DFT (r2SCAN) run on CaPtH2 (R-3m) finished: calculated band gap Eg = 1.09 eV
OFR2 run on BaYbB2O6 (R-3, #148) (remark: 4f levels left out) finished: calculated band gap Eg = 0.00 eV
GLLB-SC run on PbCd2ZnSe4 (Pm, #6), (001) plane strained biaxially by +2.4% finished: calculated band gap Eg = 0.84 eV
B3PW91 run on ScAlN2 (C2/m), +1% uniaxial strain along [100] finished: calculated band gap Eg = 2.22 eV
CAM-B3LYP+SOC run on Si3GeO8 (Cc, #9) finished: calculated band gap Eg = 10.12 eV
hybrid DFT (HSE06) run on Hf3As4 (I-43d, #220) finished: calculated band gap Eg = 0.00 eV
BEEF-vdW run on YGa2 (P63/mmc), on the lattice of CaGa2 finished: calculated band gap Eg = 0.00 eV; vs experimental value: unstrained YGa2 (C32, P6/mmm): band gap = 0 eV (a metal, no gap)
GLLB-SC run on BaSr3S4 (P4/mmm, #123) finished: calculated band gap Eg = 4.65 eV
DFT (LDA) run on Cu2ThBr6 (P-31m, #162) finished: calculated band gap Eg = 1.87 eV
BEEF-vdW run on TiWCu (P4/nmm, #129) finished: calculated band gap Eg = 0.00 eV
BEEF-vdW run on LaPdAl (P-6m2, #187) finished: calculated band gap Eg = 0.00 eV
GW (G0W0@HSE06) run on CaMgBiI (R-3m, #166) finished: calculated band gap Eg = 2.34 eV
hybrid DFT (HSE06) run on CaInAlTe4 (P4/nbm, #125) finished: calculated band gap Eg = 1.21 eV
DFT-PBEsol run on Ca2MgH6 (P-3m1, #164) finished: calculated band gap Eg = 1.74 eV
hybrid DFT (HSE06) run on TaCuGeSi (P4/nmm, #129) finished: calculated band gap Eg = 0.00 eV
rev-vdW-DF2 run on Ag2InGaTe4 (I-4, #82), pressurized to 8 GPa finished: calculated band gap Eg = 0.44 eV; vs experimental value: AgGa0.5In0.5Te2 (alloy, I-42d): band gap = 1.12 eV (film, 295 K, optical absorption edge)